Calculated properties

CsCdMnF6 (space group Imma) by PBE+U → E_f -2.8 eV per atom
AlMoN2 (space group R-3m) by PBEsol → E_f -0.9 eV per atom
WSe3 (space group P6/mmm) by PET-OMAD-S (machine-learned potential) (remark: doubtful: it includes the strain energy of another functional's geometry) → E_f 0.2 eV per atom
FePt3B4 (space group Pm) by PBEsol → E_f -0.1 eV per atom
CoNi3Si4 (space group R3) by PBE → E_f -0.5 eV per atom
ReTe2 (space group Pa-3) by PET-OMat-S (machine-learned potential) (remark: doubtful: it includes the strain energy of another functional's geometry) → E_f 0.2 eV per atom
Ce2Cl3Br3 (space group Pm) by PET-OMat-S (machine-learned potential) → E_f -2.2 eV per atom
Fe3Co3Ga2 (space group R-3m) by PBE (remark: not the ground state; doubtful) → E_f 0.0 eV per atom
LuS (space group F-43m) by PBE+D3 → E_f -1.6 eV per atom [expt.: LuS (Fm-3m): formation enthalpy = -416.6 kJ/mol (powder, 298 K, Knudsen effusion mass spectrometry with Gibbs-Duhem integration)]
ordered SnSe0.75S1.25 (space group Cm) by PBEsol+D3(BJ)-ATM → E_f -0.5 eV per atom
Li4MgGeO4 (space group C2/m) by PBEsol → E_f -1.7 eV per atom
W2TeO9 (space group P-3m1) by PBEsol → E_f -1.8 eV per atom
Zn2AgBiO4 (space group Pmc21) by PBEsol → E_f -0.9 eV per atom
LuGa3O6 (space group Cm) by PBEsol (remark: doubtful: it relaxed to a cell whose proportions differ from the given one's by over 8%) → E_f -2.3 eV per atom
ordered Mg0.25Hg0.75O (space group Pm) by LDA (remark: doubtful: it includes the strain energy of another functional's geometry) → E_f -1.0 eV per atom
HfSi2O6 (space group C2/c) by MACE-MPA-0 (machine-learned potential) → E_f -3.2 eV per atom